Simulation summary

| compound | symmetry | system | theory | remark | result | observed |
|---|---|---|---|---|---|---|
| corundum-type V2O3 | - | - | HSE | - | net magnetic moment μ 0.80 Bohr magnetons per atom | - |
| Sc4PtNi2Al | R-3m | biaxially strained by -1% in the (0001) plane | HSE | - | V/N 17.1 Å^3/atom | - |
| C6Br6 | P2_1/c | - | rVV10 | - | V/N 20.6 Å^3/atom | - |
| Eu2H3Cl | P-3m1 | - | GGA-PBEsol | - | net magnetic moment μ 2.33 Bohr magnetons per atom | - |
| Gd2Zn2In | P4/mbm | on the lattice of Gd2Cu2In | r²SCAN | - | calculated electronic band gap 0.00 eV | - |
| C4H12Br4FeP | F-43m | - | CHGNet 0.3.0+D3(BJ) (machine-learned potential) | - | V/N 13.9 Å^3/atom | - |
| FeCo2Ge | P4/mmm | (001) in-plane biaxial strain of +1.6%, no out-of-plane cell relaxation | r²SCAN | - | calculated electronic band gap 0.00 eV | - |
| TaCo | Pnma | - | r2SCAN+rVV10 | - | calculated electronic band gap 0.00 eV | - |
| YbPt5 | Cm | biaxially strained by +1% in the (001) plane | GGA-PBEsol | - | d_max from Pt to its first coordination shell 3.297 Å; strain along the (001) plane normal -0.890 % | - |
| Ag4Pt4Bi | I4/mmm | - | r2SCAN-L | doubtful: it includes the strain energy of another functional's geometry | formation energy per atom 0.02 eV per atom | - |
| Ta5TiGa2C2 | Amm2 | - | HSE | - | V/N 14.4 Å^3/atom | - |
| CuBeSe2 | I-42d | ε_[110] = -0.5%, uniaxial | HSE | - | calculated electronic band gap 0.00 eV | - |
| Y4HfTi3O14 | R-3m | - | LAK | - | calculated electronic band gap 3.65 eV | - |
| Pb6S2SeTe3 | Pmmm | - | r²SCAN | doubtful | electron effective mass m* 0.17 m0 | - |
| C8H26Al2N4 | P-1 | biaxially strained by +1% in the (001) plane | rVV10 | - | strain energy 0.028 meV per atom; average in-plane stress (σxx + σyy)/2 (tensile > 0) 0.218 GPa | - |
| Pd8Pb2Bi | C2/m | - | GGA-PBEsol | - | V/N 17.1 Å^3/atom | - |
| TiPt2Al5 | I4/mmm | - | vdW-DF-C09 | - | V/N 15.2 Å^3/atom | - |
| TlPtBiO6 | P312 | biaxially strained by -0.8% in the (10-10) plane | r²SCAN | - | average DOS within approximately ±0.2 eV of the Fermi level 0.137 states/eV per atom; strain energy 1.223 meV per atom; average in-plane stress (σxx + σyy)/2 (tensile > 0) -1.569 GPa | - |
| FeCo3Zn4 | P4/mmm | - | SevenNet-l3i5 (machine-learned potential) | without LO-TO splitting | highest Γ-point phonon frequency 300 cm^-1 | - |
| ordered MoReS3.5Se0.5 | P3m1 | pressure: 2 GPa | LDA | - | average DOS within approximately ±0.4 eV of the Fermi level 0.496 states/eV per atom | - |
| Al6PAs2Sb3 | Cm | - | PET-MAD-S 1.6 (machine-learned potential) | without LO-TO splitting | highest Γ-point phonon frequency 389 cm^-1 | - |
| Ta8Ru3Zn | P4/mmm | - | GGA-PBEsol | - | V/N 16.2 Å^3/atom | - |
| cubic Cu3N | - | - | PBEsol+D3(BJ) | - | V/N 13.0 Å^3/atom | volume 13.87 Å³/atom (diffraction) |
| SmAlH6 | R-3m | - | r²SCAN | - | V/N 8.9 Å^3/atom | - |
| Cs2CaCd2S4 | C2/m | - | r²SCAN | - | electron effective mass m* 0.31 m0 | - |
| ScMnPt2 | P4/mmm | - | GGA-PBEsol | - | lowest zone-center optical phonon frequency (negative if imaginary) 95.83 cm^-1 | - |
| MgAsP | C222 | shear strain of +0.75% between the [001] and [010] directions | MACE-MPA-0 (machine-learned potential) | - | strain energy 0.078 meV per atom; shear stress τ 0.145 GPa | - |
| MnFe8Ni3 | Pmmm | - | r²SCAN | - | net magnetic moment μ 2.36 Bohr magnetons per atom | - |
| SrYMg4Ir2 | Amm2 | - | MACE-MPA-0 (machine-learned potential) | - | V/N 22.9 Å^3/atom | - |
| HgI | I4/mmm | at 0.5 GPa | BEEF-vdW | - | V/N 39.6 Å^3/atom | HgI (I4/mmm) at ambient pressure: volume 34.92 Å³/atom (150 K, diffraction) |
| BaBiTe2F | C2/m | - | r2SCAN-L | doubtful: it includes the strain energy of another functional's geometry | formation energy per atom -1.73 eV per atom | - |
| CeCoNiAs2 | P4/nmm | -3.6% uniaxial strain along [110], other dimensions held | SevenNet-0 (machine-learned potential) | - | strain energy 11.74 meV per atom; uniaxial stress (+ tensile, − compressive) -6.531 GPa | - |